| crystal | space group | functional | volume [Å³/atom] | experimental value |
|---|---|---|---|---|
| rhombohedral BaBi2Se4 | R-3m, rhombohedral | r2SCAN+rVV10 | 30.9 | - |
| chalcopyrite lithium gallium telluride | I-42d, tetragonal | r2SCAN+rVV10 | 29.5 | - |
| ZrCoNiGaAl4 | I4mm | r2SCAN | 14.4 | - |
| Ti4O5 | I4/m | r2SCAN+U | 10.6 | - |
| orthorhombic samarium triiodide | Cmcm, orthorhombic | r2SCAN+rVV10 | 37.1 | - |
| RbScHf2Te6 | P-31m | r2SCAN+rVV10 | 38.4 | - |
| tetragonal CaB2C2 | I4/mcm, tetragonal | r2SCAN | 10.5 | - |
| Heusler Co2FeGe | Fm-3m, cubic | r2SCAN | 11.6 | - |
| triclinic CsMg2RhSb3O11(OH) | P-1, triclinic | r2SCAN | 12.7 | - |
| trigonal CaMgZnAs2 | P3m1, trigonal | HSE06 | 22.2 | - |
| Lu2O2Te | I4/mmm | r2SCAN | 18.1 | - |
| orthorhombic Co2MnSb | Cmcm, orthorhombic | r2SCAN | 15.4 | - |
| tetragonal tungsten dioxide | P4_2/mnm, tetragonal | r2SCAN+U | 11.7 | WO2 (P21/c): volume 11.09 Å³/atom (diffraction) |
| monoclinic Cr22ReO68(PO4) | Pm, monoclinic | r2SCAN+rVV10 | 13.7 | - |
| (NH4)3CuAl4(NH3)F16 | P1 | r2SCAN | 8.5 | - |
| rhombohedral KLiBa7Al12O24Te | R3m, rhombohedral | r2SCAN | 19.6 | - |